Within r²SCAN, CeMgPd [No. 189] is found to have an average volume per atom of 23.3 Å^3/atom. As measured, CeMgPd (P-62m) has a volume of 23.25 Å³/atom (diffraction).